First-principles data

According to MACE-MPA-0+D3(BJ) (machine-learned potential), Sr<sub>2</sub>SnPbO<sub>6</sub> (strontium tin lead oxide) (space group Fm-3m, cubic) has a V/N of 14.6 A^3/atom.
According to PBEsol, C1 Ge2 Si3 (space group P3m1, trigonal) (pressure: 4 GPa) has a V/N of 16.8 A^3/atom.
According to revTPSS, Cd1 Pb1 S1 Se1 (space group R3m, rhombohedral) ([0001] axis strained uniaxially by -2%) has an E<sub>strain</sub> of 1.515 meV/atom and an applied uniaxial stress (σ > 0 for tension) of -0.979 GPa.
According to PBE, antifluorite lithium oxide (ε<sub>biax</sub> = +2.4% in the (001) plane) has an E<sub>strain</sub> of 5.493 meV/atom and a mean biaxial stress (tension positive) of 4.848 GPa.
At the optB88-vdW level, Ta<sub>2</sub>Nb<sub>3</sub>N<sub>5</sub> (tantalum niobium nitride) (space group R-3m, rhombohedral) (pressure: 5 GPa) shows a N(E) within ~0.2 eV of E<sub>F</sub> of 0.456 states/eV per atom.
According to PBEsol, KBiHf<sub>2</sub>O<sub>6</sub> (potassium bismuth hafnium oxide) (space group Pmm2, orthorhombic) (uniaxial ε_[100] = +3%, ε<sub>⊥</sub> = 0) has an applied uniaxial stress (σ > 0 for tension) of 7.155 GPa.
According to PET-OMAD-S (machine-learned potential), YCd4SbO4 (space group P4/mmm) has a V/N of 17.5 A^3/atom.
According to PBE+D3(BJ), S5 Se1 W3 (space group Cm, monoclinic) (ε<sub>biax</sub> = +2% in the (001) plane) has a computed smallest direct gap of 0.785 eV.
At the WC level, Br1 Cs2 F1 (space group Fm-3m, cubic) shows an E<sub>f</sub> of -2.32 eV/atom.
According to Stillinger-Weber (force field), Cd2 Se1 Te1 (space group R3m, rhombohedral) (at the lattice parameters of Hg<sub>2</sub>SeTe) has an isotropic shear modulus μ (Hill approximation) of 24.27 GPa, a Hill-averaged Young's modulus of 62.12 GPa, an elastic stiffness constant C<sub>11</sub> of 81.25 GPa, an elastic stiffness constant C<sub>12</sub> of 31.00 GPa, an elastic stiffness constant C<sub>13</sub> of 28.31 GPa and an elastic stiffness constant C<sub>33</sub> of 85.49 GPa.
At the LAK level, Co (space group Fm-3m) shows a N(E) within ~0.2 eV of E<sub>F</sub> of 0.627 states/eV per atom, a Fermi-surface average of v<sub>F</sub> of 5.371 10⁵ m/s, a degree of spin polarisation around E<sub>F</sub> of -60.96 % and a largest on-site spin moment of 1.984 μ_B. When Co (cubic close-packed (fcc), nanocrystalline, Fm-3m) is measured, the ordered moment is 1.8 μB (film, 21.6 nm, for Co, 300 K, SQUID magnetometry).
At the LDA level, γ′-Cu<sub>3</sub>Al (+1% (010) biaxial strain, out-of-plane dimension fixed) shows a N(E) within ~0.2 eV of E<sub>F</sub> of 0.337 states/eV per atom.